Simulation summary

crystal  space group  system  method  remark  result  observed
Au5Cu4  I4/mmm  -  SG4  doubtful: it includes the strain energy of another functional's geometry  formation energy per atom 0.0 eV/atom  -
Ta5Nb4Ru  P4/mmm  (101) slab, 9.5 Å thick  DFT (r2SCAN)  -  calculated energy gap 0.0 eV  -
Hf3ZrBi2As2  P3m1  -  DFT (r2SCAN)  -  a-axis lattice constant 3.946 Å; c-axis lattice parameter 13.40 Å; ρ_calc 10.98 g/cm³; mean nearest-neighbour (NN) spacing 2.747 Å; minimum nearest-neighbour distance 2.652 Å  -
Ba2SnBi2  P4/mbm  neutral H interstitial (H_{i}), 30 atoms/cell  DFT-PBEsol  -  near-Fermi-level density of states (DOS, window half-width ≈ 0.4 eV) 0.454 states/eV per atom  -
In3SeF7  P3m1  -  DFT (LDA)  doubtful  m_h* (harmonic average over directions) 3.162 m0  -
Rb2CdNiF6  Fm-3m  neutral Ni monovacancy (V_{Ni}), 40 atoms/cell  PBEsol+DMFT  not the ground state  highest long-lived on-site d-electron moment in the paramagnetic (PM) phase 1.744 μB; maximum instantaneous local moment of a d shell 1.832 μB  -
Ta5Co  C2/m  (100) slab, 14.4 Å thick  HSE12s  doubtful: the cells may be in different spin or electronic states, so their differences needn't come from the stated change  near-Fermi-level density of states (DOS, window half-width ≈ 0.2 eV) 0.702 states/eV per atom  -
GeSi2C2Sn  P63mc  As substituting for Sn, 1 in 8  DFT (r2SCAN)  -  substitution energy 1.5 eV  -
Sc5RhAu4  P4/mmm  (110) surface, 9.4 Å film  HSE12s  doubtful  near-Fermi-level density of states (DOS, window half-width ≈ 0.2 eV) 0.554 states/eV per atom  -
C40 WSi2  -  Sn on the Si site (Sn_{Si}), on 1 of 18 sublattice sites  DFT (r2SCAN)  -  calculated ε(lowest unoccupied) − ε(highest occupied) 0.000 eV  -
W8Mo  I4/mmm  (110) slab, 13.4 Å thick  DFT (r2SCAN)  -  near-Fermi-level density of states (DOS, window half-width ≈ 0.2 eV) 0.614 states/eV per atom  -
UHg2  P6/mmm  (10-10) surface, 13.2 Å film  DFT (LDA)  -  near-Fermi-level density of states (DOS, window half-width ≈ 0.2 eV) 2.118 states/eV per atom; spin polarization P close to the Fermi level 54.51 %; maximum local spin moment 2.520 μB  -
Ag2CuSnSe4  I-42m  (100) slab, 5.7 Å thick  DFT (r2SCAN)  -  mean nearest-neighbour (NN) spacing 2.497 Å; film thickness (nucleus to nucleus) 5.500 Å; minimum nearest-neighbour distance 2.380 Å  -
Ti2TaNbCo12  P4/mmm  neutral Nb-on-Ti antisite, 32-atom cell  DFT (r2SCAN)  -  average outward movement of the atoms coordinating the defect site 0.017 Å; maximum change in position of a host atom 0.017 Å  -
KTl2Br3  C2/m  Te substituting for Br (site 2 of 2), 1 in 15  hybrid DFT (HSE06)  -  substitution energy 2.5 eV  -
Mg3N2  P63/mmc  -  vdW-DF-cx  -  calculated minimum vertical band gap 1.461 eV  Mg3N2 (Ia-3): band gap 2.8 eV
HfZr2TiN4  P-6m2  -  DFT-PBEsol  without LO-TO splitting  ω_max(Γ) 667 cm^-1  -
Co3Ag  P-6m2  Zn substituting for Ag, 1 in 9  DFT-PBEsol  -  substitution energy -1.1 eV  -
ZrPt2S6  C2/m  nanosheet, layer count 1  rVV10  -  formation energy per atom -0.7 eV/atom  -
Li4Ga4S4TeSe3  P1  -  B3LYP+SOC  doubtful: it includes the strain energy of another functional's geometry  ΔH_mix relative to LiGaSTe (Cc) and LiGaSSe (Cc) 5.563 meV atom⁻¹  -
RbCoBiCl6  P312  -  HISS  -  magnetic moment per atom 0.3 μ_B/atom  -
BaAu2Ga2  P4/nmm  Al on the Ga site (Al_{Ga}) (4-fold site), on 1 of 16 sublattice sites  DFT-PBEsol  -  near-Fermi-level density of states (DOS, window half-width ≈ 0.4 eV) 0.546 states/eV per atom  -
HfZr2Zn3  P4/mmm  neutral Zr-on-Hf antisite (Zr_{Hf}), 24-atom host supercell, chemical potentials taken from the elemental phases  r2SCAN-L  doubtful: it includes the strain energy of another functional's geometry  ΔE_f -0.2 eV  -
Sr2ZrSnO6  P21/c  (010) surface, 5.8 Å film  hybrid DFT (HSE06)  -  calculated energy gap 4.3 eV  -